V6O7F5 (space group P1)
functional: r2SCAN+U
computed minimum direct band gap: 0.47 eV

LiPaBr₆ (space group C2, monoclinic)
functional: hybrid DFT (HSE06)
computed minimum direct band gap: 3.30 eV
computed band gap with SOC: 3.09 eV
computed spin-orbit-corrected direct band-gap energy: 3.10 eV

TlMn(SO₄)₂ (space group P-1, triclinic)
functional: hybrid DFT (HSE06)
computed minimum direct band gap: 2.77 eV
computed band gap with SOC: 2.77 eV

Sr2PbO4 (space group Pbam)
functional: GW (G0W0@r2SCAN)
computed minimum direct band gap: 3.07 eV
QP weight at the VBM: 0.74
Z_CBM: 0.80
computed band gap with SOC: 2.98 eV
computed spin-orbit-corrected direct band-gap energy: 3.08 eV
experiment: band gap = 1.75 eV (orthorhombic Pbam, powder, 300 K, UV-Vis diffuse reflectance), optical gap = 1.75 eV (roughly, at room temperature, by diffuse reflectance, on a powder)

C₅H₄N₂O₅Sr (space group P2₁/c, monoclinic)
functional: hybrid DFT (HSE06)
computed minimum direct band gap: 4.79 eV
computed band gap with SOC: 4.75 eV

Ag₄ZnCl₆ (space group Cc, monoclinic)
functional: r2SCAN+rVV10
computed minimum direct band gap: 2.16 eV

C₃₆H₂₉N₃O₈ (space group P1, triclinic)
functional: hybrid DFT (HSE06)
computed minimum direct band gap: 2.26 eV
computed band gap with SOC: 2.24 eV

RbLiNbBr6 (space group P-31c)
functional: hybrid DFT (HSE06)
computed minimum direct band gap: 1.57 eV

Na₂CeS₃ (space group C2/m, monoclinic)
functional: hybrid DFT (HSE06)
computed minimum direct band gap: 2.52 eV
computed band gap with SOC: 2.38 eV

Ca₂SeAt₂ (space group R-3m, rhombohedral)
functional: hybrid DFT (HSE06)
computed minimum direct band gap: 3.73 eV
computed band gap with SOC: 2.36 eV
computed spin-orbit-corrected direct band-gap energy: 2.82 eV

C₁₇H₁₆N₂O (space group P1, triclinic)
functional: hybrid DFT (HSE06)
computed minimum direct band gap: 5.06 eV
computed band gap with SOC: 4.86 eV

BiFe₂InO₆ (space group R3, rhombohedral)
functional: r2SCAN+U
computed minimum direct band gap: 2.04 eV
computed band gap with SOC: 1.99 eV

Sn(AsO4)F (space group Pnma)
functional: hybrid DFT (HSE06)
computed minimum direct band gap: 4.16 eV
computed band gap with SOC: 4.16 eV
computed spin-orbit-corrected direct band-gap energy: 4.16 eV

Na₂CuSnSe₄ (space group I-4, tetragonal)
functional: hybrid DFT (HSE06)
computed minimum direct band gap: 1.52 eV
computed band gap with SOC: 0.93 eV

La2CrVS6 (space group P21/c)
functional: DFT (r2SCAN)
computed minimum direct band gap: 0.41 eV

Ge₂SiAs₃ (space group C2/m, monoclinic)
functional: hybrid DFT (HSE06)
computed minimum direct band gap: 1.04 eV
computed band gap with SOC: 1.03 eV